When Li3Ca intermetallic in Pm-3m is calculated with GGA-PBE, the ΔEf is 0.1 eV per atom.

We ran GGA-PBE on fluorite-type PtGa2 in Fm-3m (in the AuGa2 lattice) and found that its C44 is 24.75 GPa, its Poisson's ratio (Voigt–Reuss–Hill average) is 0.343, its speed of sound (longitudinal, polycrystalline) is 3.094 km s⁻¹, its shear sound speed (polycrystalline) is 1.512 km s⁻¹ and its ΘD (elastic) is 186.9 K.

We ran GGA-PBEsol on NaIn2 intermetallic in P6_3/mmc and found that its bulk elastic modulus is 28 GPa.

In the lab, NbC (Fm-3m) shows a volume of 11.16 Å³/atom (diffraction). We ran GGA-PBEsol on rock salt NbC and found that its mean atomic volume is 11 Å3/atom.

We ran PET-OMAD-S (machine-learned potential) on Hf2Ge in I4/mcm and found that its bulk elastic modulus is 122 GPa.

When Mg3ZnO4 in P4/mmm (-2.4% biaxial strain in the (001) plane) is calculated with GGA-PBEsol, the Voigt–Reuss–Hill shear modulus is 118.8 GPa, the Young's modulus E in the Hill approximation is 293.6 GPa, the C11 is 393.1 GPa, the C12 is 109.8 GPa and the C13 is 110.1 GPa.

When Cd2HgSSe2 in I-4m2 is calculated with HSE06@PBE, the computed direct gap Eg,dir is 0.929 eV.

We ran PET-OMAD-S (machine-learned potential) on cubic antiperovskite Sr3SnO and found that its mean atomic volume is 26 Å3/atom.